Calculated properties

Q: What does PBEsol give for Al2GaP3 in P3m1 (+3% uniaxial strain along [0001], other dimensions held)?
A: The calculated smallest direct gap is 1.920 eV.

Task: estimate the PBEsol result for ZrTlLiF6 in P312 (+3% biaxial strain in the (0001) plane).
Answer: calculated smallest direct gap 5.557 eV

Q: What does GW (G0W0@HSE06) give for NbGaBa2O6 in Fm-3m?
A: The calculated smallest direct gap is 5.295 eV.

Task: estimate the HSE06 result for NbLa2KO6 in C2/m (+1.5% biaxial strain in the (010) plane).
Answer: calculated smallest direct gap 5.271 eV, energy relative to the unstrained cell 4.108 meV/atom and mean in-plane stress, positive in tension 2.685 GPa

Task: estimate the PBEsol result for Rb2CsAt3 in P-3m1 (+0.5% biaxial strain in the (0001) plane).
Answer: calculated smallest direct gap 2.970 eV

Task: estimate the GW (G0W0@LDA) result for Al3GaN4 in P3m1.
Answer: calculated smallest direct gap 4.883 eV
Experiment gives Al0.75Ga0.25N (alloy, wurtzite, P63mc) a band gap of 5.25 eV (film, 300 K, deep-UV photoluminescence).

Task: estimate the mBJ result for Al3B2P5 in Imm2.
Answer: calculated smallest direct gap 1.404 eV

Q: What does HSE06 give for NbYO4 in Cmcm?
A: The calculated smallest direct gap is 5.851 eV.
In experiments on NbYO4 (C2/c), the band gap is 4.1 eV (powder, absorption edge and luminescence excitation).